Crystal  Symmetry  Case  Functional  Remark  Result  observed
Mg3Ga  Pm-3m  -  r2SCAN meta-GGA  -  lattice constant a 4.305 Å; density 2.968 g cm⁻³; avg. NN distance rNN 3.044 Å  -
InCrO2  R-3m  -  r2SCAN meta-GGA  -  lattice constant a 3.000 Å; c-axis length 19.50 Å; density 6.519 g cm⁻³; avg. NN distance rNN 2.062 Å; shortest In nearest-neighbour distance 2.251 Å; longest In bond length in the first coordination shell 2.251 Å  -
LiAuH2  R-3m  -  HSE06 hybrid DFT  -  lattice constant a 3.231 Å; c-axis length 14.36 Å; density 7.902 g cm⁻³; avg. NN distance rNN 1.737 Å; shortest H nearest-neighbour distance 1.647 Å; longest H bond length in the first coordination shell 1.647 Å  -
La2Mn2O3Se2  I4/mmm  -  HSE06 hybrid DFT  -  lattice constant a 4.119 Å; c-axis length 19.16 Å; density 6.065 g cm⁻³; avg. NN distance rNN 2.368 Å  a = 4.141, c = 18.859 Å (powder, 295 K, X-ray Rietveld refinement)
Cs3ReO4  I-42m  -  r2SCAN meta-GGA  -  lattice constant a 6.767 Å; c-axis length 8.397 Å; density 5.605 g cm⁻³; avg. NN distance rNN 2.264 Å  -
Co2PtAl3  P4/mmm  -  r2SCAN meta-GGA  -  lattice constant a 2.801 Å; c-axis length 9.420 Å; density 8.849 g cm⁻³; avg. NN distance rNN 2.492 Å  -
Ca2CdIBr5  Cm  +1.2% uniaxial strain parallel to [010]  r2SCAN+D3(BJ)  -  lattice constant a 14.53 Å; unit cell dimension b 4.235 Å; c-axis length 9.866 Å; density 4.042 g cm⁻³; avg. NN distance rNN 2.868 Å; shortest Cd nearest-neighbour distance 2.832 Å  -
Hg2AsI2  P-1  8 GPa  r2SCAN+D3(BJ)  -  lattice constant a 6.454 Å; unit cell dimension b 6.952 Å; c-axis length 7.149 Å; density 9.033 g cm⁻³; avg. NN distance rNN 2.572 Å; shortest I nearest-neighbour distance 2.725 Å  -
zinc blende AlSb  -  under biaxial strain of -1% in the (111) plane  r2SCAN meta-GGA  -  lattice constant a 6.153 Å; density 4.241 g cm⁻³; avg. NN distance rNN 2.661 Å; shortest Sb nearest-neighbour distance 2.661 Å; longest Sb bond length in the first coordination shell 2.675 Å; out-of-plane strain ε⊥ for the (111) orientation 0.524 %  unstrained AlSb (cubic, F-43m): density 4.26 g/cm³ (298 K); unstrained AlSb (zinc blende, F-43m): a = 6.1 Å
AgSnSb  Ima2  -  GGA-PBEsol  doubtful: the k-mesh, or the interpolation on it, may be too coarse  lattice constant a 5.713 Å; unit cell dimension b 7.014 Å; c-axis length 6.963 Å  -
AlBN2  P-4m2  -  r2SCAN meta-GGA  -  lattice constant a 2.797 Å; c-axis length 8.200 Å; density 3.406 g cm⁻³; avg. NN distance rNN 1.713 Å; shortest Al nearest-neighbour distance 1.829 Å; longest Al bond length in the first coordination shell 1.836 Å  -
Sc2Se3  Immm  -  r2SCAN meta-GGA  -  lattice constant a 3.831 Å; unit cell dimension b 5.395 Å; c-axis length 11.90 Å; density 4.414 g cm⁻³; avg. NN distance rNN 2.691 Å  Sc2Se3 (Sc2S3 type, orthorhombic, Fddd): density 4.55 g/cm³ (298 K)
RhAl3S6  R-3  -0.8% uniaxial strain parallel to [0001]  r2SCAN meta-GGA  -  lattice constant a 6.018 Å; c-axis length 16.69 Å; density 3.581 g cm⁻³; avg. NN distance rNN 2.380 Å; shortest S nearest-neighbour distance 2.376 Å; longest S bond length in the first coordination shell 2.447 Å  -
InO  I4/mmm  8 GPa  r2SCAN meta-GGA  -  lattice constant a 3.827 Å; c-axis length 9.317 Å; density 6.369 g cm⁻³; avg. NN distance rNN 2.157 Å; shortest In nearest-neighbour distance 2.157 Å; longest In bond length in the first coordination shell 2.157 Å  -
EuAgSF  P4/nmm  -  GGA-PBEsol  -  lattice constant a 3.963 Å; c-axis length 8.913 Å; density 7.375 g cm⁻³; avg. NN distance rNN 2.573 Å  -
B3PAsSb  Imm2  6 GPa  r2SCAN meta-GGA  -  lattice constant a 3.379 Å; unit cell dimension b 3.383 Å; c-axis length 14.46 Å; density 5.223 g cm⁻³; avg. NN distance rNN 2.041 Å; shortest P nearest-neighbour distance 1.988 Å  -
ZrSHCl  R3m  +1.2% uniaxial strain parallel to [1-100]  r2SCAN+D3(BJ)  -  lattice constant a 3.525 Å; c-axis length 19.14 Å; density 3.892 g cm⁻³; avg. NN distance rNN 2.311 Å; shortest Cl nearest-neighbour distance 2.631 Å; longest Cl bond length in the first coordination shell 2.712 Å  -
Al3InS4Se2  Cm  -  HSE06 hybrid DFT  -  lattice constant a 12.54 Å; unit cell dimension b 6.898 Å; c-axis length 7.141 Å; density 3.041 g cm⁻³; avg. NN distance rNN 2.312 Å; conventional unit-cell parameter β 121.6 degrees  -
La4Mg3Ga  R-3m  1 GPa  r2SCAN meta-GGA  -  lattice constant a 5.488 Å; c-axis length 26.97 Å; density 4.945 g cm⁻³; avg. NN distance rNN 3.286 Å; shortest Ga nearest-neighbour distance 3.228 Å; longest Ga bond length in the first coordination shell 3.321 Å  -
CuAg8  I4/mmm  -  r2SCAN meta-GGA  doubtful: the k-mesh, or the interpolation on it, may be too coarse  lattice constant a 8.594 Å; c-axis length 4.063 Å  -
Sn3Si4C3  R3m  +2% biaxial strain in the (0001) plane  r2SCAN meta-GGA  -  lattice constant a 3.726 Å; c-axis length 46.13 Å; density 4.530 g cm⁻³; avg. NN distance rNN 2.076 Å; shortest Sn nearest-neighbour distance 2.271 Å; longest Sn bond length in the first coordination shell 2.816 Å  -
orthorhombic InS  -  -  GGA-PBEsol  -  lattice constant a 4.370 Å; unit cell dimension b 10.70 Å; c-axis length 3.949 Å; density 5.285 g cm⁻³; avg. NN distance rNN 2.517 Å  a = 4.443, b = 10.642, c = 3.94 Å (diffraction, on the paper's own axes), density 5.18 g/cm³
SrAgO2  Cmmm  -  r2SCAN meta-GGA  -  lattice constant a 7.225 Å; unit cell dimension b 9.988 Å; c-axis length 3.392 Å; density 6.172 g cm⁻³; avg. NN distance rNN 2.211 Å  -
NaHS  I4/m  -  r2SCAN meta-GGA  -  lattice constant a 7.305 Å; c-axis length 7.824 Å; density 1.784 g cm⁻³; avg. NN distance rNN 1.863 Å; shortest H nearest-neighbour distance 1.353 Å; longest H bond length in the first coordination shell 1.353 Å  NaHS (R-3m): density 1.79 g/cm³ (given as specific gravity)
AgMnInS3  P1  under biaxial strain of -1% in the (001) plane  GGA-PBEsol  -  lattice constant a 3.924 Å; unit cell dimension b 5.602 Å; c-axis length 6.941 Å; density 4.660 g cm⁻³; avg. NN distance rNN 2.377 Å; shortest S nearest-neighbour distance 2.315 Å  -
In3Ga3P4Sb2  P3m1  -  r2SCAN meta-GGA  -  lattice constant a 4.170 Å; c-axis length 20.59 Å; density 4.933 g cm⁻³; avg. NN distance rNN 2.497 Å; shortest Ga nearest-neighbour distance 2.357 Å; longest Ga bond length in the first coordination shell 2.654 Å  -
MgHg2Te3  Cmc21  -  r2SCAN meta-GGA  -  lattice constant a 13.83 Å; unit cell dimension b 7.989 Å; c-axis length 7.587 Å; density 6.405 g cm⁻³; avg. NN distance rNN 2.812 Å  -
tetragonal SiS2  I-42d  -3% uniaxial strain parallel to [001]  r2SCAN meta-GGA  -  lattice constant a 5.629 Å; c-axis length 8.433 Å; density 2.292 g cm⁻³; avg. NN distance rNN 2.134 Å; shortest S nearest-neighbour distance 2.134 Å; longest S bond length in the first coordination shell 2.134 Å  unstrained SiS2 (I-42d): a = 5.42, c = 8.718 Å (diffraction); unstrained SiS2 (orthorhombic, Ibam): density 2.02 g/cm³
KRbTl2O2  Cm  -  r2SCAN meta-GGA  -  lattice constant a 13.36 Å; unit cell dimension b 3.657 Å; c-axis length 6.337 Å; density 6.330 g cm⁻³; avg. NN distance rNN 2.470 Å; conventional unit-cell parameter β 106.7 degrees  -
Cd2STe  R-3m  at 2 GPa  r2SCAN+rVV10  -  lattice constant a 4.011 Å; c-axis length 19.86 Å; density 6.922 g cm⁻³; avg. NN distance rNN 2.799 Å; average nearest-neighbor distance at the 6-coordinate Cd site 2.850 Å  -
AlPS4  I-4  under biaxial strain of +1.5% in the (001) plane  r2SCAN meta-GGA  -  lattice constant a 5.674 Å; c-axis length 8.568 Å; density 2.242 g cm⁻³; avg. NN distance rNN 2.087 Å; shortest P nearest-neighbour distance 2.050 Å; longest P bond length in the first coordination shell 2.050 Å  -
Sr6SiGeO2  Imm2  at 1.5 GPa  r2SCAN meta-GGA  -  lattice constant a 7.045 Å; unit cell dimension b 9.986 Å; c-axis length 7.092 Å; density 4.383 g cm⁻³; avg. NN distance rNN 2.647 Å; shortest Ge nearest-neighbour distance 3.147 Å  -